Calculated properties

Sc4C3 in I-43d, #220
functional: PBEsol+SOC
calculated largest E_g near the Fermi energy: 0.289 eV
calculated highest occupied to lowest unoccupied eigenvalue gap: 0.289 eV

rocksalt MgSe, Bi_Mg, substitution level 1/16
functional: hybrid DFT (HSE06)
calculated largest E_g near the Fermi energy: 2.581 eV
calculated highest occupied to lowest unoccupied eigenvalue gap: 0.000 eV
measured: undoped MgSe (zinc blende, F-43m): band gap 4.05 eV (300 K)

delafossite GaAgO2 in R-3m, #166, Se_Ag, substitution level 1/7
functional: hybrid DFT (HSE06)
calculated largest E_g near the Fermi energy: 1.243 eV
calculated highest occupied to lowest unoccupied eigenvalue gap: 0.000 eV
M_tot per cell: 0.999 Bohr magnetons
highest spin magnetic moment among all atomic sites: 0.295 Bohr magnetons
measured: undoped GaAgO2 (α, delafossite, R-3m): band gap 2.38 eV

NiBa4SbO8 in Cmmm, #65, neutral V_O (next to 1 Sb), 28-atom simulation cell
functional: DFT (PBEsol)
remark: doubtful
calculated largest E_g near the Fermi energy: 0.697 eV

CdSe in Fm-3m, Ru substituting for Cd, 3.7% Ru
functional: B1WC
remark: doubtful
calculated largest E_g near the Fermi energy: 0.244 eV
calculated highest occupied to lowest unoccupied eigenvalue gap: 0.244 eV
measured: undoped CdSe (P63mc): band gap 1.75 eV (298 K)

Sn6SiO8 in F-43m
functional: mTASK
calculated largest E_g near the Fermi energy: 2.766 eV
calculated highest occupied to lowest unoccupied eigenvalue gap: 2.766 eV

ZnHgSe2 in Pmn21, #31, neutral V_Se (next to 1 Hg and 3 Zn), 32-atom simulation cell
functional: hybrid DFT (HSE06)
calculated largest E_g near the Fermi energy: 1.323 eV
calculated highest occupied to lowest unoccupied eigenvalue gap: 1.323 eV

Ga5AlPSb5 in P1
functional: hybrid DFT (HSE06)
calculated largest E_g near the Fermi energy: 0.302 eV
calculated highest occupied to lowest unoccupied eigenvalue gap: 0.302 eV

YInO3 in P63cm, Pt substituting for In, 1 in 6
functional: DFT (PBEsol)
remark: doubtful
calculated largest E_g near the Fermi energy: 1.193 eV
measured: undoped YInO3 (P63cm): band gap 3.8 eV (powder, diffuse reflectance edge)

rutile GeO2 in P42/mnm, #136, Mg_Ge, substitution level 1/8
functional: mBEEF
remark: doubtful: the moment doesn't fit the electron count, so bands are partly filled on this k-mesh
calculated largest E_g near the Fermi energy: 2.370 eV
calculated highest occupied to lowest unoccupied eigenvalue gap: 0.000 eV
measured: undoped GeO2 (rutile, P42/mnm): band gap 4.6 eV

AgAsS in Pnma, Bi substituting for As, 1 in 8
functional: hybrid DFT (HSE06)
calculated largest E_g near the Fermi energy: 0.588 eV
calculated highest occupied to lowest unoccupied eigenvalue gap: 0.588 eV

Ga4P3Sb in Amm2, As substituting for Sb, 1 in 4
functional: rSCAN
calculated largest E_g near the Fermi energy: 0.745 eV
calculated highest occupied to lowest unoccupied eigenvalue gap: 0.745 eV

ScNbPt2Sn2 in Pmn21, neutral Sc vacancy, 24-atom cell
functional: hybrid DFT (HSE06)
calculated largest E_g near the Fermi energy: 0.400 eV
calculated highest occupied to lowest unoccupied eigenvalue gap: 0.000 eV

hexagonal WO3 in P6/mmm, Ti substituting for W, 16.7% Ti
functional: DD-r2SCANH
remark: doubtful: the moment doesn't fit the electron count, so bands are partly filled on this k-mesh
calculated largest E_g near the Fermi energy: 1.345 eV
calculated highest occupied to lowest unoccupied eigenvalue gap: 0.000 eV
M_tot per cell: 1 Bohr magnetons
highest spin magnetic moment among all atomic sites: 0.211 Bohr magnetons
measured: WO3 (hexagonal, P6/mmm): band gap 2.74 eV (nanostructure, UV-vis diffuse reflectance)

zinc-blende AlP in F-43m
functional: hybrid DFT (HSE06)
calculated largest E_g near the Fermi energy: 2.355 eV
calculated highest occupied to lowest unoccupied eigenvalue gap: 2.355 eV
measured: band gap 2.5 eV (4 K, excitonic edge of the indirect gap)

Zn4Cd2S5Se in Cm, #8, neutral Se_i, 36-atom simulation cell
functional: hybrid DFT (HSE06)
calculated largest E_g near the Fermi energy: 2.160 eV
calculated highest occupied to lowest unoccupied eigenvalue gap: 2.160 eV